La2ZnAl3 [R-3m], on the lattice of Sc2ZnAl3
functional: PBEsol
remark: without LO-TO splitting
highest-frequency Γ mode without LO–TO splitting: 452 cm^-1

Po2 S1 Se1 Zn4 [No. 82]
functional: r²SCAN
remark: without LO-TO splitting
highest-frequency Γ mode without LO–TO splitting: 279 cm^-1

Pb3Sn3S4Se2 [P3m1], +1% uniaxial strain along [0001]
functional: r²SCAN
remark: without LO-TO splitting
highest-frequency Γ mode without LO–TO splitting: 234 cm^-1

wurtzite MgTe [P63mc], at 3 GPa
functional: r²SCAN
remark: without LO-TO splitting
highest-frequency Γ mode without LO–TO splitting: 288 cm^-1

O6 V2 Zn1 [No. 5], +0.75% (100) biaxial strain
functional: PBEsol
remark: without LO-TO splitting
highest-frequency Γ mode without LO–TO splitting: 989 cm^-1
experiment: unstrained O6 V2 Zn1 (C2/m): highest zone-centre phonon 914 cm⁻¹ (powder, Raman)

Hf1 Pt1 Si1 [No. 44]
functional: PET-OMAD-S (machine-learned potential)
remark: without LO-TO splitting
highest-frequency Γ mode without LO–TO splitting: 404 cm^-1

Ni1 Sn1 [No. 194], -1.5% [0001] uniaxial strain
functional: HSE06
remark: without LO-TO splitting
highest-frequency Γ mode without LO–TO splitting: 277 cm^-1

Cu2 Ga1 In1 S1 Se3 [No. 1]
functional: SevenNet-0 (machine-learned potential)
remark: without LO-TO splitting
highest-frequency Γ mode without LO–TO splitting: 279 cm^-1

Ag1 La1 Sb2 [No. 129]
functional: PET-MAD-S 1.6 (machine-learned potential)
remark: without LO-TO splitting
highest-frequency Γ mode without LO–TO splitting: 136 cm^-1
experiment: highest zone-centre phonon 151 cm⁻¹ (single crystal, 295 K, Raman)

Hf1 Lu1 N1 [No. 187]
functional: r²SCAN
remark: doubtful; without LO-TO splitting
highest-frequency Γ mode without LO–TO splitting: 544 cm^-1

Cd1 H6 Ir1 Na1 [No. 216], at 5 GPa
functional: HSE06
remark: without LO-TO splitting
highest-frequency Γ mode without LO–TO splitting: 2179 cm^-1

Bi1 O6 Ra2 Y1 [No. 12]
functional: r²SCAN
remark: doubtful; without LO-TO splitting
highest-frequency Γ mode without LO–TO splitting: 684 cm^-1